Boltzmann equation in the hybrid HSE06 gives β-yttrium disilicate (C2/m) an off-diagonal share of the lattice thermal conductivity at 300 K in an HSE06 BTE calculation of 3.04 %, a HSE06 anisotropy ratio (max/min) of the lattice thermal conductivity at 300 K of 1.57, a lowest principal lattice thermal conductivity κ_lat at T = 300 K with the HSE06 hybrid functional of 7.36 W m⁻¹ K⁻¹, a HSE06 average phonon linewidth-to-frequency ratio at 300 K of 1.6 % and a HSE06-BTE ⟨κl⟩ at 300 K of 9.36 W m⁻¹ K⁻¹. As measured, it has a thermal conductivity of 5.4 W/(m K) (295 K).

the Boltzmann equation for a metal (on r2SCAN's electron-phonon coupling, with PBEsol's spin-orbit correction) gives Hf3SiC (Cmcm) a r2SCAN electron mean free path at 300 K, including any spin-orbit correction of 5.2 nm, a phonon-limited electrical resistivity at 300 K of 29.83 micro-ohm cm, a ρ(300 K) for 8 nm × 8 nm wire (r2SCAN, SOC-corrected where applicable) of 24.6 micro-ohm cm, a Drude momentum relaxation time of electrons at 300 K in r2SCAN, with any spin-orbit coupling correction included of 10.2 fs, a resistivity anisotropy ρ_max/ρ_min (r2SCAN, with any spin-orbit correction) of 2.68 and a minimum over directions of the phonon-limited resistivity ρ at 300 K (r2SCAN, with SOC correction if any) of 17.44 micro-ohm cm.